Computed values

compound, symmetry, experimental value, theory, remark, top zone-centre optical mode [cm^-1]
InLuSe₂, "R3m, rhombohedral", -, PET-OMAD-S (machine-learned potential), without LO-TO splitting, 161
Au₃Mo, "R3̄m, rhombohedral", -, DFT (PBEsol), without LO-TO splitting, 201
15R-ZnS, -, "ZnS (F-43m): highest zone-centre phonon = 277.5 cm⁻¹ (16 K, Raman scattering)", r2SCAN meta-GGA, without LO-TO splitting, 341
YSc2Al3N6, Cm, -, PET-MAD-S 1.6 (machine-learned potential), without LO-TO splitting, 764
GaSbO4, Pnc2, -, PET-OMat-S (machine-learned potential), without LO-TO splitting, 731
Zr2TaMn3, P4/mmm, -, MACE-MPA-0 (machine-learned potential), without LO-TO splitting, 215
CuMo₂Nb₃, "Cmmm, orthorhombic", -, MACE-MPA-0 (machine-learned potential), without LO-TO splitting, 222
Bi2S2Te, Immm, -, PET-OMat-S (machine-learned potential), without LO-TO splitting, 204